Computed values

1. tetragonal Pa3LuN4 (space group P4/nmm): DFT-PBEsol average volume per atom 14.3 Å^3/atom
2. C15 HfW2 (space group Fd-3m): DFT-r2SCAN average volume per atom 18.2 Å^3/atom; vs experiment: volume 18.23 Å³/atom (diffraction)
3. rhombohedral WO3 (space group R3): DFT-r2SCAN average volume per atom 17.0 Å^3/atom; vs experiment: WO3 (P21/c): volume 13.24 Å³/atom (diffraction)
4. orthorhombic Zr4SrSbN2 (space group Cmcm): DFT-r2SCAN average volume per atom 20.1 Å^3/atom
5. monoclinic CuTbSeS (space group P21/c): DFT-HSE06 average volume per atom 19.8 Å^3/atom
6. Ag12Mg5PdSi6Se24 (space group C2): HSEsol average volume per atom 24.3 Å^3/atom
7. cubic Mo3MgCuNa3O12 (space group Ia-3): DFT-r2SCAN average volume per atom 12.9 Å^3/atom
8. tetragonal PdZn26O27 (space group I4/mmm): r2SCANh average volume per atom 9.7 Å^3/atom
9. tetragonal ThGeTe (space group I4/mmm): DFT-r2SCAN average volume per atom 27.5 Å^3/atom
10. Co2Ni7Si3 (space group P4/mmm): DFT-r2SCAN average volume per atom 10.5 Å^3/atom
11. Al4Mo2O9 (space group P-3c1): DFT-r2SCAN average volume per atom 9.3 Å^3/atom
12. trigonal V6Pb8BaO24 (space group P-3m1): DFT-r2SCAN average volume per atom 14.6 Å^3/atom
13. orthorhombic AlFe4B6 (space group Cmmm): DFT-r2SCAN average volume per atom 8.4 Å^3/atom
14. monoclinic Hf2ThO6 (space group C2/c): DFT-HSE06 average volume per atom 13.7 Å^3/atom
15. Y3MnSi5 (space group P-62m): DFT-r2SCAN average volume per atom 19.1 Å^3/atom
16. triclinic Al9Mg7Sr2BaCsN16 (space group P1): DFT-r2SCAN average volume per atom 12.6 Å^3/atom